First-principles data

formula  symmetry  case  measured  functional  remark  result
AlTa3N  #63  -  -  r²SCAN  -  density 13.44 g/cc; formation energy with respect to competing phases 74 meV/atom; cohesive energy 7.14 eV per atom; DOS at the Fermi level 0.42 per eV per atom
Sn2KRb(301) slab  #142  -  -  r2SCAN+rVV10  perhaps lowered by a distortion  surface energy per unit area 0.35 J/m²
NiBa3O4  #167  -  -  r²SCAN  -  calculated VBM–CBM gap 1.14 eV
LaNiO3  P-62c  -  -  r²SCAN  -  net spin moment 0.00 μB per atom
BiTh2  #139  -  -  r2SCAN+rVV10  -  shear modulus 22 GPa; Young's modulus E 59 GPa
Li2B6O9F2(021) slab  #9  -  -  r²SCAN  perhaps lowered by a distortion  surface energy per unit area 0.79 J/m²
copper nitrate (Cu(NO3)2)  #88  (110) facet  -  r2SCAN+U  -  surface energy per unit area 0.05 J/m²
SnZnMgO4  #91  -  -  r²SCAN  -  average volume per atom 11.4 Å³/atom
monoclinic copper germanium sulfide  -  -  formation enthalpy -214 kJ/mol (by electromotive force measurements)  r2SCAN+rVV10  -  formation enthalpy -0.42 eV per atom
Cu2KSiS4  #57  -  -  r²SCAN  -  average volume per atom 23.6 Å³/atom
CuBiBr4(001) slab  #2  -  -  r²SCAN  -  surface energy per unit area 0.04 J/m²
Cd2Cu9La  #194  -  -  r²SCAN  -  formation enthalpy -0.11 eV per atom
NiV2MoO9  C2/m  -  -  r2SCAN+U+rVV10  the magnetic order is undecided  maximum local magnetic moment 1.68 μB; magnetisation μ_0M 0.16 T; FM stabilisation energy against the most favourable competing order -1 meV per magnetic atom
ErTaO4  C2/c  -  -  HSE  4f levels left out  calculated VBM–CBM gap 5.75 eV
CdCa2As2  #36  -  -  r²SCAN  -  density 4.46 g/cc; formation energy with respect to competing phases -54 meV/atom; cohesive energy 3.32 eV per atom
Ti10RbO3N8  #166  -  -  r2SCAN+rVV10  -  average volume per atom 10.1 Å³/atom